The (010) surface of Al2AsSb (space group R-3m) (9.5 Å film) was studied in HSE06 (remark: doubtful: it includes the strain energy of another functional's geometry), where its surface energy equals 0.67 J/m2. The Mn_V defect in hexagonal tantalum niobium vanadium nitride (Ta2NbVN4) (space group P-6m2) (substitution level 1/4) was studied in r2SCAN+rVV10 (remark: doubtful: the moment doesn't fit the electron count, so bands are partly filled on this k-mesh), where its net spin moment of the cell equals 1.293 μB and its largest spin moment on one atom equals 3.571 μB. Within BLYP, the (100) face of tetragonal Mg-Sc-Au compound MgSc2Au2 (space group P4/mbm) (7.6-Å-thick slab) is found to have a work function of 2.80 eV. Br substituting for O in Sn2OF5 (space group C2/m) (1 in 4) was studied in r²SCAN (remark: doubtful: a label or description may not fit the structure that was computed), where its mean distance from the doped site to its 3 nearest neighbours equals 2.620 Å. The (010) face of monoclinic ordered Cd0.25Zn0.75S0.75Te0.25 (space group Cm) (5.9-Å-thick slab) was studied in PBEsol, where its surface energy equals 0.29 J/m2. Within HSE06, the Al_Zn defect (next to 4 Te) in orthorhombic Zn3STe2 (space group C222) (substitution level 1/12) is found to have a calculated widest gap near the Fermi level of 1.090 eV and a calculated gap between filled and empty levels of 0.000 eV. Within r2SCAN+rVV10, orthorhombic barium yttrium nickel oxide (BaY2NiO5) (space group Immm) (remark: not the ground state) is found to have a calculated band gap of 1.55 eV. Experimentally, it has a band gap of 2.3 eV (photoemission and inverse photoemission). The W_Ta defect (site 4 of 5) in trigonal tantalum niobium carbide (Ta5NbC3) (space group P3m1) (substitution level 1/20) was studied in PBEsol, where its substitution energy equals 0.73 eV. A neutral C interstitial in SrZnSi (space group P63/mmc) (24-atom cell, from the pure elements) was studied in PBEsol, where its formation energy equals 2.39 eV. A neutral In vacancy (next to 4 As) in In3Al3N2As4 (space group P3m1) (36-atom cell, from the pure elements) was studied in HSE06 (remark: doubtful: it includes the strain energy of another functional's geometry), where its formation energy equals 2.22 eV. Within rVV10, the neutral V_Pt defect (site 1 of 4) in triclinic ordered PtS0.25Se1.25Te0.5 (space group P1) (supercell size: 24 atoms) is found to have a density of states within about 0.4 eV of the Fermi level of 0.394 states/eV per atom. Within r²SCAN, the (001) surface of Zr2Ti3C5 (space group Immm) (7.9 Å film) is found to have a surface energy of 3.41 J/m2. Within r2SCAN+D4, the (100) face of orthorhombic ordered Sb2Se0.5Te2.5 (space group Imm2) (8.7-Å-thick slab) is found to have a density of states within about 0.2 eV of the Fermi level of 0.359 states/eV per atom. The (10-10) face of hexagonal Sc-Zr-In compound ScZrIn (space group P63/mmc) (4.3-Å-thick slab) was studied in vdW-DF2, where its work function equals 3.72 eV. Within HISS, the (010) face of monoclinic Ga2Al2NP3 (space group Cm) (3.7-Å-thick slab) is found to have a calculated band gap of 3.57 eV. Within HSE06, the Li_Pd defect in cubic Pd-Zn compound PdZn7 (space group Fm-3m) (substitution level 1/4) (remark: doubtful) is found to have a substitution energy of 1.23 eV. The (001) face of orthorhombic Tb-Ni-Al compound TbNiAl2 (space group Cmcm) (6.8-Å-thick slab) was studied in PBEsol, where its magnetic moment equals 1.48 μB/atom. The Mo_As defect in cubic Cu3AsS4 (space group P-43m) (substitution level 1/4) was studied in HSE06 (remark: doubtful: a missing or small moment may come from starting with too little spin, or none), where its substitution energy equals -0.69 eV. Within r2SCAN+rVV10, the neutral V_P defect (site 1 of 5) in trigonal ordered In0.25Al0.75P0.625As0.375 (space group P3m1) (48-atom supercell, referenced to the pure elements) is found to have a formation energy of 4.57 eV. The (110) face of tetragonal Y-Sc-Cu compound Y5ScCu4 (space group P4/mmm) (4.8-Å-thick slab) was studied in r²SCAN, where its work function equals 3.00 eV. The neutral Sb_P defect (site 3 of 3) in monoclinic ordered Ga0.5Al0.5P0.5Sb0.5 (space group Pm) (supercell size: 24 atoms) was studied in LDA, where its calculated gap between filled and empty levels equals 0.000 eV. Within HSEsol, a 2D sheet of SrGe2As2 is found to have an ionization potential of 4.67 eV. A neutral N vacancy (site 4 of 4) in TiW4CN4 (space group Amm2) (50-atom cell, from the pure elements) was studied in PBEsol, where its formation energy equals 3.79 eV. A sheet of NbTe5 (space group Cmcm) (1 layer) was studied in SCAN+rVV10, where its work function equals 4.21 eV.